Simulation summary

PbHCl in P4/nmm, on the lattice of PbFCl / r2SCAN meta-GGA / me* 0.30 m_e
vacancy-ordered double perovskite Cs2TeCl6 / DFT (PBEsol) / me* 0.61 m_e
YGaN2 in P3m1, -1% biaxial strain in the (0001) plane / DFT (PBEsol) / me* 0.15 m_e
trigonal MgZnSe2 in P3m1, trigonal, (0001) plane strained biaxially by +2%, remaining dimensions unchanged / PBEsol+D3 / me* 0.13 m_e
cubic MgZn3O4 in P-43m, cubic / PBE+D3(BJ) / me* 0.21 m_e
rhombohedral ScGaN2 in R-3m, rhombohedral, P = 16 GPa / DFT (PBEsol) / me* 0.46 m_e
cubic Ga3AlP4 in P-43m, cubic / DFT-LDA / me* 0.31 m_e
CdTe, under uniaxial strain of +3% in the [001] direction, other dimensions fixed / DFT (PBEsol) / me* 0.05 m_e; vs measured: unstrained CdTe (F-43m): electron mass = 0.096 m_e
cubic Na4BrCl3 in Pm-3m, cubic / DFT (PBE) / me* 0.37 m_e
ZnO, -1.5% biaxial strain parallel to (0001) / GLLB-SC / me* 0.24 m_e; vs measured: unstrained ZnO (wurtzite, P63mc): electron mass = 0.24 m_e
cristobalite-like GeSe2 in I-42d, tetragonal / rSCAN / me* 0.71 m_e
trigonal ScCuS2 in P3m1, trigonal / rev-vdW-DF2 / me* 0.74 m_e
cubic Cu2O in Pn-3m, cubic, -1.5% biaxial strain parallel to (001) / rev-vdW-DF2 / me* 0.94 m_e; vs measured: unstrained Cu2O (Pn-3m): electron mass = 0.99 m_e
β-SiC, +2.4% uniaxial strain parallel to [110] / DFT (PBE) (remark: doubtful: the result may have an error that comes from the set-up or the analysis) / me* 0.30 m_e; vs measured: unstrained SiC (zincblende, F-43m): electron mass = 0.31 m_e
rhombohedral LiScS2 in R-3m, rhombohedral, P = 4 GPa / optB88-vdW / me* 0.52 m_e
trigonal AlBPSb in P3m1, trigonal, P = 6 GPa / r2SCAN meta-GGA / me* 0.27 m_e